Calculated properties

Pt3TeO6 (R3, No. 146)
functional: B3LYP
calculated smallest direct gap: 0.747 eV

zinc-blende GaAs (F-43m), +1.5% biaxial strain in the (001) plane
functional: PBEsol0
calculated smallest direct gap: 1.474 eV
experiment: unstrained GaAs (zincblende, F-43m): band gap = 1.4 eV

In2GaAl3N6 (P3m1)
functional: HSE06@PBE
calculated smallest direct gap: 2.092 eV

Li8SiGeO8 (Amm2, No. 38), uniaxial [010] strain of -0.8%
functional: DFT (PBE)
calculated smallest direct gap: 4.684 eV

ordered W0.5Mo0.5O3 (P21, No. 4), uniaxial [010] strain of -0.75%
functional: HSE06@PBE
calculated smallest direct gap: 3.141 eV

TeSe2 (P43212, No. 96), biaxially strained by +2% in the (110) plane
functional: AM05
calculated smallest direct gap: 0.979 eV

TiSi2GeO8 (P-1, No. 2), pressure: 8 GPa
functional: PBE0
calculated smallest direct gap: 4.306 eV

LuCs3I3Br3 (R3m, No. 160), pressure: 1 GPa
functional: HSE06@PBE
calculated smallest direct gap: 4.771 eV

ordered Mg0.25Zn0.75O (Pm, No. 6)
functional: PBE0@PBE
calculated smallest direct gap: 3.681 eV
experiment: Mg0.25Zn0.75O (alloy, P63mc): band gap = 3.83 eV (film, optical absorption)

In6TeSe2S3 (Cm, No. 8), uniaxial [100] strain of -3.6%
functional: PBE+D3(BJ)
calculated smallest direct gap: 0.593 eV

ordered Ge0.2Si0.8C (P3m1, No. 156), at the lattice parameters of SnSi4C5
functional: GFN1-xTB (tight binding)
calculated smallest direct gap: 3.058 eV

CsS2O6 (R-3m, No. 166)
functional: HSEsol
calculated smallest direct gap: 1.779 eV

Sn3GeO8 (Cmmm), -1% uniaxial strain along [010]
functional: HSE06@PBE
calculated smallest direct gap: 2.736 eV

open-framework silicon (Si24)
functional: hybrid DFT (HSE06)
calculated smallest direct gap: 1.172 eV
experiment: smallest direct gap = 1.51 eV (single crystal, optical absorption)

tin disulfide (I-42d, No. 122)
functional: hybrid DFT (HSE06)
calculated smallest direct gap: 3.015 eV
experiment: SnS2 (CdI2 type, P-3m1): smallest direct gap = 2.88 eV (single crystal, forbidden direct transitions, optical absorption)

zinc silicon nitride (P3m1, No. 156), biaxially strained by +3.6% in the (0001) plane
functional: PBE+D3
calculated smallest direct gap: 0.351 eV